Computed values

crystal; space group; system; method; remark; result; measured
Zn6TeSO4; Cm; -; DFT (PBE); -; "ρ_calc 5.479 g/cm^3; mean nearest-neighbour distance 2.103 Å; unit-cell parameter a 6.098 Å; b 10.71 Å; c-axis length 5.717 Å; β (conventional cell) 90.04 °"; -
TlBiSeTe; R3m; (11-20) face, film 6.6 angstroms in thickness; r2SCAN meta-GGA; -; calculated minimum direct band gap 0.484 eV; -
CoNiB2; Amm2; (0 1 0) face, film 5.7 angstroms in thickness; DFT (PBEsol); -; surface formation energy 3.17 J m-2; -
Ga2Al2Bi3As; Fmm2; -; PET-OMat-S (machine-learned potential); -; V/N 30.9 Å3/atom; -
rock-salt PbSe; Fm-3m; -; rev-vdW-DF2; -; bulk modulus K 50 GPa; bulk modulus = 47.9 GPa (rock salt, 298 K, high-pressure neutron powder diffraction)
Ge3Si3N8; P31c; -; DFT (PBE); -; bulk modulus K 191 GPa; -
Co2NiSi6; I4/mmm; (1 0 0) face, film 3.8 angstroms in thickness; r2SCAN+rVV10; doubtful: it includes the strain energy of another functional's geometry; surface formation energy 1.94 J m-2; -
LaAlO3; C2/m; -; MS2; -; calculated energy band gap 3.28 eV; LaAlO3 (perovskite): band gap = 5.6 eV (d-state bandgap)
Mo3TlTe3; P63/m; (0001) face, film 9.1 angstroms in thickness; PET-OMat-S (machine-learned potential); -; surface formation energy 0.71 J m-2; -
Ca; -; (110) film, approximately 10 Å thick, with Ba on the outermost Ca sites; DFT (PBEsol); -; "mean nearest-neighbour distance 3.798 Å; vertical height h between the lowest and highest atoms 8.317 Å; substituent–host NN distance in the slab 4.041 Å"; -
HfZrSe2Te2; P2/m; sheet, 1 ML; PBE+D3(BJ); -; E_f -0.95 eV per atom; -
CoPtAgAl; F-43m; (1 1 0) face, film 6.4 angstroms in thickness; r2SCAN meta-GGA; doubtful; net magnetic moment μ 0.42 μB per atom; -
Li5AlO4; Pmmn; (0 1 0) face, film 6.4 angstroms in thickness; r2SCAN meta-GGA; -; surface formation energy 1.15 J m-2; -
D023 HfAl3; -; -; DFT-LDA; -; electronic DOS in a window of about ±0.2 eV centered on the Fermi energy 0.282 states/eV per atom; -
AlB2-type TiB2; P6/mmm; -; SevenNet-0 (machine-learned potential); -; V/N 8.6 Å3/atom; volume = 8.55 Å³/atom (diffraction)
CoNiSi4; P4/mmm; neutral Si vacancy, 24-site supercell, all Δμ = 0 relative to the elemental phases; DFT-LDA; doubtful: it includes the strain energy of another functional's geometry; defect formation enthalpy ΔH_f 2.48 eV; -
Ge2SiN4; P21/m; (0 1 0) face, film 4.5 angstroms in thickness; vdW-DF-C09; -; EA 5.46 eV; -
L12 Pt3Mn; -; (1 1 1) face, film 6.8 angstroms in thickness; DFT (PBE); -; net magnetic moment μ 1.16 μB per atom; -
NbSSe; -; sheet; HSEsol; -; calculated energy band gap 0.00 eV; -
Ca4InAuN2; Amm2; -; WC; -; "electronic DOS in a window of about ±0.4 eV centered on the Fermi energy 0.320 states/eV per atom; Ca2AuN–Ca2InN mixing energy (P21/m endmembers as reference) 23.73 meV per atom"; -
AlN; F-43m; (1 1 0) face, film 15.6 angstroms in thickness; DFT (PBE); -; "mean nearest-neighbour distance 1.876 Å; geometric slab thickness excluding atomic radii 13.99 Å; closest atom–atom distance 1.794 Å"; -
Cu2S; -; (001) film, approximately 8 Å thick, with Ag on the outermost Cu sites; DFT (PBEsol); -; IP 4.01 eV; -
TiTaCo2Si2; Pmn21; -; MACE-MPA-0 (machine-learned potential); -; bulk modulus K 222 GPa; -
LaNi2B2C; I4/mmm; neutral Ni-on-B antisite, 30-atom cell; DFT (PBEsol); -; electronic DOS in a window of about ±0.4 eV centered on the Fermi energy 0.395 states/eV per atom; -